GaCu$_{2}$BSe$_{4}$ in I$\bar{4}$, no. 82, (100) face, 5.3 Å film by LDA -> calculated min. direct gap 0.903 eV
ordered Ga$_{0.5}$Al$_{0.5}$As, (11$\bar{2}$0) thin film, about 10 Å thick ({110} on the underlying cubic axes) by PBE -> calculated min. direct gap 1.043 eV
TeO2, (001) film, about 9 Å thick, with Si for the outermost Te by PBEsol -> calculated min. direct gap 3.342 eV
KSbS$_{2}$ in C2/c, no. 15, (001) face, 5.8 Å film by PBE0@PBE -> calculated min. direct gap 2.895 eV [expt.: bulk KSbS2 (C2/c): band gap = 1.67 eV (polycrystal, 300 K, database entry flagged as not calculated)]
alpha-GeSe in Pnma, sheet, 1 layer by HSE06@PBE -> calculated min. direct gap 1.595 eV [expt.: GeSe (Pnma): smallest direct gap = 1.52 eV (nanostructure, 4 layers, diffuse reflectance)]
ordered Ga$_{0.5}$Al$_{0.5}$N in P4/mmm, no. 123, (110) face, 16.6 Å film by HSE06@PBE -> calculated min. direct gap 2.644 eV
rutile GeO$_{2}$ in P4$_{2}$/mnm, no. 136 by LAK -> calculated min. direct gap 2.764 eV [expt.: band gap = 4.6 eV (rutile)]
InGa2P3 in P63mc by HSE06@PBE -> calculated min. direct gap 1.691 eV